Calculated properties

- O$_{12}$PY$_{6}$ in R-3: hybrid DFT (HSE06) average volume per atom 12.8 Å³ per atom
- O$_{3}$SrZr in P2$_{1}$/m: DFT (PBEsol) average volume per atom 18.3 Å³ per atom [observed: O3SrZr (Pnma): volume 13.79 Å³/atom (diffraction)]